Within PBEsol, Zn2Cd2S3Se (P3m1) (+1.5% biaxial strain in the (0001) plane) is found to have an energy relative to the unstrained cell of 3.144 meV/atom and a mean in-plane stress, positive in tension of 1.630 GPa.
ZrSi2O6 (C222) (at 2 GPa) was studied in HSE06, where its calculated smallest direct gap equals 6.999 eV.
NbTaO5 (C2/m) was studied in PBEsol, where its calculated smallest direct gap equals 1.798 eV.
Within MACE-MPA-0 (machine-learned potential), Al2CoRu (P4/mmm) is found to have an elastic constant C44 of 117.2 GPa, a Poisson's ratio (Hill average) of 0.240, a longitudinal speed of sound in a polycrystal of 6.954 km/s, a transverse speed of sound in a polycrystal of 4.067 km/s and an elastic Debye temperature of 576.0 K.
Within PBEsol, CrHfN2 (P4/mmm) (on the lattice of TiCrN2) is found to have a density of states within about 0.2 eV of the Fermi level of 0.316 states/eV per atom, a mean Fermi velocity of 6.079 10⁵ m/s, a spin polarisation near the Fermi level of -3.55 % and a largest spin moment on one atom of 2.237 μB.
Sr6CN2Te (P4/mmm) was studied in PBEsol, where its lattice constant a equals 5.010 Å, its lattice constant c equals 10.09 Å, its density equals 4.546 g/cm³, its mean distance to the nearest neighbour equals 2.705 Å, its shortest distance from N to its first shell of neighbours equals 2.508 Å and its longest distance from N to its first shell of neighbours equals 2.538 Å.
When GaAs (F-43m) is measured, the volume is 22.59 Å³/atom (diffraction). Within r2SCAN, ZB GaAs is found to have a volume of 22.7 Å³/atom.
Within PBEsol, AlNiCuTi (P4mm) is found to have a resistivity times mean free path, ρλ (in the basal plane) of 6.895 10⁻¹⁶ Ω m² and a resistivity times mean free path, ρλ (along c) of 16.18 10⁻¹⁶ Ω m².
Cd3SiO5 (P4/nmm) (+1% biaxial strain in the (001) plane) was studied in PBEsol, where its calculated band gap equals 0.94 eV.
Within PET-OMAD-S (machine-learned potential), IrNa4O4 (I4/m) (at 15 GPa) is found to have a volume of 11.0 Å³/atom.
Hf2Ba2N3F3 (P-4m2) was studied in PET-MAD-S 1.6+D3(BJ) (machine-learned potential), where its volume equals 15.3 Å³/atom.
Within r2SCAN+rVV10, anti-K2NiF4-type Ca4As2O is found to have a bulk modulus of 64 GPa.
ZnAuLa2 (P4/mmm) was studied in PBE, where its volume equals 26.9 Å³/atom.
In the lab, BN (hexagonal (h-BN), P63/mmc) shows a smallest direct gap of 6.4 eV (film, 300 K, photocurrent spectroscopy). cubic BN (+2.4% uniaxial strain along [110], other dimensions held) was studied in HSE06, where its calculated smallest direct gap equals 10.10 eV.
BiNi2Y5 (I4/mcm) (-2.4% biaxial strain in the (001) plane) was studied in PET-OMAD-S (machine-learned potential), where its energy relative to the unstrained cell equals 3.364 meV/atom and its mean in-plane stress, positive in tension equals -1.073 GPa.
Within PBEsol, Hf5CN4 (R-3m) (+2% biaxial strain in the (0001) plane) is found to have a density of states within about 0.2 eV of the Fermi level of 0.295 states/eV per atom and a mean in-plane stress, positive in tension of 9.995 GPa.
In the lab, Mg0.5Zn0.5O (alloy, P63mc) shows a band gap of 4.5 eV (film). Within HSE06@PBE, ordered Mg0.5Zn0.5O (P4/mmm) (+1% biaxial strain in the (001) plane) is found to have a calculated smallest direct gap of 4.109 eV.
Within r2SCAN, rhombohedral Cr2Se3 (R-3) (+2.4% biaxial strain in the (0001) plane) (remark: doubtful) is found to have a density of states within about 0.2 eV of the Fermi level of 0.072 states/eV per atom and a spin polarisation near the Fermi level of 85.34 %.
ZrCeBa2O6 (P4/mmm) was studied in PBEsol, where its lattice constant a equals 6.096 Å, its lattice constant c equals 4.297 Å, its density equals 6.260 g/cm³ and its mean distance to the nearest neighbour equals 2.295 Å.
Experimentally, AlScO3 (GdFeO3-type perovskite, Pnma) has a bulk modulus of 218 GPa (isothermal, from high-pressure compression). Within r2SCAN, AlScO3 (R32) is found to have a bulk modulus of 219 GPa.
HfSSe (P3m1) (+3% biaxial strain in the (0001) plane) was studied in r2SCAN+D3(BJ), where its lattice constant a equals 3.793 Å, its lattice constant c equals 23.79 Å, its density equals 6.487 g/cm³, its mean distance to the nearest neighbour equals 2.613 Å, its shortest distance from Se to its first shell of neighbours equals 2.672 Å and its longest distance from Se to its first shell of neighbours equals 2.686 Å.
Hg4Sn2Se3Te3 (Cm) was studied in PBEsol, where its volume equals 25.9 Å³/atom.
Within PBE, ZnSmSi (P4/nmm) (-4.5% uniaxial strain along [100]) is found to have a density of states within about 0.2 eV of the Fermi level of 2.437 states/eV per atom, a spin polarisation near the Fermi level of 95.35 %, a largest spin moment on one atom of 5.492 μB, an energy relative to the unstrained cell of 12.65 meV/atom and a uniaxial stress, positive in tension of -4.333 GPa.
NaCl-type HfC was studied in PBEsol, where its density of states within about 0.2 eV of the Fermi level equals 0.144 states/eV per atom, its Drude plasma energy (mean over directions) equals 3.541 eV and its resistivity times mean free path, ρλ (mean over directions) equals 27.13 10⁻¹⁶ Ω m².
Within PBE+D3(BJ), HgPSe3 (C2/m) (+2% biaxial strain in the (001) plane, other dimensions held) is found to have an energy relative to the unstrained cell of 5.407 meV/atom and a mean in-plane stress, positive in tension of 1.674 GPa.
Within r2SCAN, W2V2CN3 (Pmm2) (+2% biaxial strain in the (001) plane) is found to have a calculated band gap of 0.00 eV.
In experiments on Ga0.5Al1.5O3 (alloy, R-3c), the band gap is 7.88 eV (film, XPS energy-loss onset). Within SCAN, ordered Ga0.5Al1.5O3 (R3) is found to have a calculated smallest direct gap of 5.953 eV.
ordered In1.5Ga0.5O3 (R3) was studied in SCAN, where its electron effective mass equals 0.18 m_e.
Within PBE, Ti (P6/mmm) (+1% uniaxial strain along [11-20], other dimensions held) is found to have a density of states within about 0.2 eV of the Fermi level of 0.986 states/eV per atom, a mean Fermi velocity of 2.142 10⁵ m/s, an energy relative to the unstrained cell of 1.019 meV/atom and a uniaxial stress, positive in tension of 1.920 GPa.
NbO2 (I41/a) was studied in PBEsol, where its volume equals 11.5 Å³/atom.
Within PBEsol, GeSi2O6 (C2) (on the lattice of ZrSi2O6) (remark: doubtful) is found to have a hole mass (harmonic mean over directions) of 3.211 m_e.
ordered Zr0.5Ti0.5O2 (P2_1/m) (at 6 GPa) was studied in r2SCAN (remark: doubtful: the cell's symmetry or starting geometry may have kept it from a lower structure), where its electron effective mass equals 1.14 m_e.